Q: What does DFT (PBEsol) give for BaSrHf2O6 (I-42m)?
A: The volume per atom is 13.9 Å^3/atom.

Task: estimate the PBE+D3(BJ) result for AlGa3P2As2 (Cm).
Answer: volume per atom 21.8 Å^3/atom

Q: What does MACE-MPA-0 (machine-learned potential) give for HfTiO$_{4}$ (hafnium titanate) (I-4m2)?
A: The volume per atom is 13.0 Å^3/atom.

Q: What does DFT (PBEsol) give for CdPbSTe (R3m)?
A: The volume per atom is 26.2 Å^3/atom.

Q: What does DFT-LDA give for AuGaTe2 (P3m1)?
A: The volume per atom is 29.3 Å^3/atom.

Task: estimate the DFT (PBE) result for LiCu$_{3}$ (I4/mmm).
Answer: volume per atom 12.1 Å^3/atom

Task: estimate the DFT (PBEsol) result for MnFe (Pm-3m).
Answer: volume per atom 10.7 Å^3/atom

Q: What does PET-MAD-S 1.6+D3(BJ) (machine-learned potential) give for α-anhydrous magnesium chloride (R-3m)?
A: The volume per atom is 22.1 Å^3/atom.
In the lab, MgCl2 (R-3m) shows a volume of 21.88 Å³/atom (diffraction).

Q: What does SevenNet-l3i5 (machine-learned potential) give for FeNi$_{3}$O$_{4}$ (Pm-3m) (remark: not the ground state)?
A: The volume per atom is 9.7 Å^3/atom.

Q: What does PET-OMAD-S (machine-learned potential) give for In$_{2}$GaSn$_{3}$ (I-4m2)?
A: The volume per atom is 25.2 Å^3/atom.

Task: estimate the SevenNet-0+D3(BJ) (machine-learned potential) result for GaInN2 (P3m1).
Answer: volume per atom 13.6 Å^3/atom

Task: estimate the PBE+D3(BJ) result for MoWS4 (Cm).
Answer: volume per atom 17.3 Å^3/atom